1. rock salt GaP (Fm-3m): PBEsol (remark: without LO-TO splitting) maximum zone-center phonon frequency (no LO-TO splitting) 161 cm^-1; vs observed: GaP (zinc blende, F-43m): highest zone-centre phonon 367 cm⁻¹ (Raman spectroscopy)
2. LaAuTe2 (C2/m): PBEsol calculated E$_{gap}$ 0.43 eV
3. Y3Cu3SiGe2 (P-62m): PBEsol DOS near E$_{F}$ (about ±0.2 eV) 0.146 states/eV per atom, G$_{VRH}$ 61.82 GPa, aggregate Young's modulus Y (VRH) 154.4 GPa, second-order elastic constant C$_{11}$ 158.9 GPa, second-order elastic constant C$_{12}$ 65.71 GPa, second-order elastic constant C$_{13}$ 71.12 GPa
4. Sn2GePb5 (P3m1): r2SCAN crystal density 7.411 g/cm^3, nearest-neighbor distance averaged over all atoms 2.874 Å, lattice parameter a 4.728 Å, length of lattice vector c 15.58 Å, average distance from the Pb site to its 4 nearest neighbors 2.921 Å
5. IrRhPt$_{4}$Al$_{4}$ (C2/m): HSE06 calculated E$_{gap}$ 0.00 eV
6. SnSi$_{7}$ (Cm), +0.8% biaxial strain in the (001) plane: PET-OMat-S (machine-learned potential) lowest zone-center optical phonon frequency (negative if imaginary) 72.76 cm^-1
7. Ti$_{5}$Te (Cmmm), at 12 GPa: SG4 volume per atom 15.7 Å³ per atom
8. FrInSe2 (R-3m): PET-MAD-S 1.6+D3(BJ) (machine-learned potential) bulk modulus B$_{0}$ 41 GPa
9. AgAlTe$_{2}$O$_{8}$ (C2/m): PBEsol bulk modulus B$_{0}$ 35 GPa
10. PoTe$_{3}$Se$_{8}$ (P2/m): PET-MAD-S 1.6+D3(BJ) (machine-learned potential) G$_{VRH}$ 16.04 GPa, aggregate Young's modulus Y (VRH) 40.80 GPa, highest Γ-point phonon frequency of the simulation cell 239.0 cm^-1, mixing energy relative to TeSe$_{2}$ and PoSe$_{2}$ in the R-3m structure 0.284 meV/atom, Voigt-Reuss-Hill Poisson ratio ν$_{VRH}$ 0.272
11. LiYSSe (R3m): GW (G0W0 from r²SCAN) calculated direct gap E$_{g}$,dir 4.277 eV
12. NiO (P4$_{2}$/mmc): TM volume per atom 9.8 Å³ per atom; vs observed: NiO (Fm-3m): volume 9.12 Å³/atom (diffraction)
13. Au (Fm-3m), -3% biaxial strain in the (111) plane: r2SCAN DOS near E$_{F}$ (about ±0.2 eV) 0.266 states/eV per atom, mean Fermi speed 14.43 10⁵ m/s, Drude plasma energy ħω_p averaged over directions 9.240 eV, ab-plane unscreened plasma frequency 9.345 eV, c-axis unscreened plasma energy 9.027 eV, mean ρ$_{0}$ × λ over crystal directions 8.418 10⁻¹⁶ Ω m²; vs observed: unstrained Au (Fm-3m): plasma energy 8.45 eV (Drude fit to optical data), plasma energy 8.89 eV (Drude fit to optical data), plasma energy 9 eV
14. α-PbO (P4/nmm), +3% biaxial strain in the (110) plane: GLLB-SC calculated direct gap E$_{g}$,dir 3.687 eV; vs observed: unstrained PbO (P4/nmm): smallest direct gap 2.84 eV (300 K, optical absorption)
15. Sn4TiS4Se6 (P3m1), at 2 GPa: CAM-B3LYP calculated direct gap E$_{g}$,dir 3.595 eV
16. Mg$_{2}$AuRh (P4/mmm): mBEEF (remark: doubtful) mean Fermi speed 6.057 10⁵ m/s
17. Sc$_{2}$InN$_{3}$ (Immm), at 5 GPa: r2SCAN lowest zone-center optical phonon frequency (negative if imaginary) 148.7 cm^-1, Tr(κ$_{L}$)/3 at 300 K 18.99 W/m-K, direction-averaged lattice contribution to the thermal conductivity at 300 K with every element isotopically pure 19.01 W/m-K
18. MgNbCo$_{2}$ (P4/mmm): r2SCAN (remark: without LO-TO splitting) maximum zone-center phonon frequency (no LO-TO splitting) 297 cm^-1
19. MgHg$_{3}$ZnTe$_{5}$ (R3m): MACE-MPA-0 (machine-learned potential) volume per atom 35.2 Å³ per atom
20. SrMg$_{2}$InSn (Fmm2): rMS-RPBEl DOS near E$_{F}$ (about ±0.4 eV) 0.298 states/eV per atom
21. AuIn (Pm-3m): HSE06 DOS near E$_{F}$ (about ±0.2 eV) 0.400 states/eV per atom, mean Fermi speed 12.66 10⁵ m/s
22. CaLaPb$_{6}$ (Fm-3m): r2SCAN calculated E$_{gap}$ 0.00 eV
23. Sc2In2Ga3N7 (R3m), on the lattice of Sc2In2Al3N7: r2SCAN nearest-neighbor distance averaged over all atoms 2.161 Å, average distance from the Ga site to its 6 nearest neighbors 2.127 Å
24. TiPdSi (P-6m2): PET-OMAD-S (machine-learned potential) second-order elastic constant C$_{44}$ 69.22 GPa, highest Γ-point phonon frequency of the simulation cell 354.4 cm^-1, Voigt-Reuss-Hill Poisson ratio ν$_{VRH}$ 0.330, longitudinal wave velocity of the polycrystalline aggregate 5.835 km s⁻¹, transverse elastic wave velocity in the polycrystal 2.937 km s⁻¹, Debye temperature from elastic constants 402.7 K